First-principles data

## orthorhombic Na2CuScF7 (Pnma)
r2SCAN+U results
volume: 12.5 Å^3/atom
experiment: volume 13.31 Å³/atom (diffraction)

## orthorhombic TaW (Cmmm)
DFT (r2SCAN) results
volume: 16.8 Å^3/atom

## perovskite-type DyRh3B
DFT (r2SCAN) results
volume: 14.5 Å^3/atom
experiment: volume 14.48 Å³/atom (diffraction)

## tetragonal LaRhPN (P4/nmm)
DFT (r2SCAN) results
volume: 15.8 Å^3/atom

## TlMnBr3 (Pnma)
r2SCAN+U+rVV10 results
volume: 28.3 Å^3/atom

## monoclinic Sr2NpPuN4 (P2/m)
DFT (r2SCAN) results
volume: 16.6 Å^3/atom

## tetragonal CaPaV2O8 (I-4m2)
DFT (r2SCAN) results
volume: 13.5 Å^3/atom

## tetragonal Ni3Rh4Si (I4/mmm)
DFT (r2SCAN) results
volume: 12.4 Å^3/atom